At the HSE06@PBE level, α-SnSe in Pnma shows a calculated widest band gap in the vicinity of the Fermi level of 1.069 eV and a calculated HOMO-LUMO gap of 1.069 eV. In the lab, it shows a band gap of 0.86 eV (orthorhombic Pnma layered, 300 K, earlier reports). According to DFT-LDA, SnPt2S3Se3 in P3m1 has a calculated widest band gap in the vicinity of the Fermi level of 0.397 eV and a calculated HOMO-LUMO gap of 0.397 eV. According to LAK, a neutral S antisite on the Se site (site 4 of 5) in trigonal Cd₆SSe₅ in #156 (36-atom host supercell) has a calculated widest band gap in the vicinity of the Fermi level of 1.348 eV and a calculated HOMO-LUMO gap of 1.348 eV. At the DFT-LDA level, a neutral F-site vacancy in tetragonal CsRbFCl in #99 (32-atom host supercell) shows a calculated widest band gap in the vicinity of the Fermi level of 4.082 eV and a calculated HOMO-LUMO gap of 0.000 eV. At the DFT (PBE) level, C substituting for N in cubic Ge₃N₄ (trigermanium tetranitride) in #220 (1/16 substitution) shows a calculated widest band gap in the vicinity of the Fermi level of 0.842 eV and a calculated HOMO-LUMO gap of 0.842 eV. According to DFT (PBE), Zr substituting for Al (site 1 of 3) in InAl3O6 in R3 (1 in 12) has a calculated widest band gap in the vicinity of the Fermi level of 3.138 eV and a calculated HOMO-LUMO gap of 0.000 eV. According to DFT (PBE), a neutral Sn antisite on the Si site in monoclinic Sn₂GeSiO₈ in #10 (48-atom host supercell) has a calculated widest band gap in the vicinity of the Fermi level of 1.440 eV and a calculated HOMO-LUMO gap of 1.440 eV. According to HSE06@PBE, monoclinic ordered Ga₀.₈₇₅Al₀.₁₂₅As in #6 has a calculated widest band gap in the vicinity of the Fermi level of 1.326 eV and a calculated HOMO-LUMO gap of 1.326 eV. According to r2SCAN+D3(BJ)-ATM, Cu substituting for Zn in tetragonal sodium zinc phosphide (NaZnP) in #129 (1-in-8 doping, with +3% equibiaxial strain parallel to (001)) has a calculated widest band gap in the vicinity of the Fermi level of 0.721 eV and a calculated HOMO-LUMO gap of 0.000 eV. According to DFT (PBEsol), a neutral Ga interstitial in monoclinic ordered Ga₀.₆Al₀.₄P in #8 (30-atom host supercell) has a calculated widest band gap in the vicinity of the Fermi level of 1.030 eV and a calculated HOMO-LUMO gap of 0.000 eV. According to HSE06 hybrid DFT, a neutral O interstitial in Sn3GeSi2 in P3m1 (24-atom cell) has a calculated widest band gap in the vicinity of the Fermi level of 0.766 eV and a calculated HOMO-LUMO gap of 0.766 eV. According to DFT (PBE), a neutral Cu-site vacancy in 2H delafossite copper indium oxide (32-atom host supercell) has a calculated widest band gap in the vicinity of the Fermi level of 0.488 eV and a calculated HOMO-LUMO gap of 0.000 eV. At the HSE06@PBE level, a neutral Si-site vacancy in alpha-cristobalite silicon(IV) oxide (24-atom host supercell) shows a calculated widest band gap in the vicinity of the Fermi level of 3.770 eV, a calculated HOMO-LUMO gap of 2.116 eV, a total magnetic moment per cell of 4 Bohr magnetons and a maximum local spin moment of 0.565 Bohr magnetons. Measurements on undoped SiO2 (amorphous, fused silica) find a band gap of 9.0 eV (298 K). According to DFT (PBEsol), trigonal ordered ZnSe₀.₅Te₀.₅ in #156 (+3% biaxial strain in the (0001) plane) has a calculated widest band gap in the vicinity of the Fermi level of 0.471 eV and a calculated HOMO-LUMO gap of 0.471 eV. In the lab, unstrained ZnSe0.5Te0.5 (alloy, F-43m) shows a band gap of 2.12 eV. At the DFT (PBEsol) level, Ta substituting for Zr in trigonal zirconium tin sulfide (ZrSn₂S₆) in #164 (1/4 substitution) shows a calculated widest band gap in the vicinity of the Fermi level of 0.432 eV and a calculated HOMO-LUMO gap of 0.000 eV. At the HSE06 hybrid DFT level, monoclinic yttrium scandium indium nitride (Y₂ScIn₃N₆) in #5 shows a calculated widest band gap in the vicinity of the Fermi level of 2.446 eV and a calculated HOMO-LUMO gap of 2.446 eV.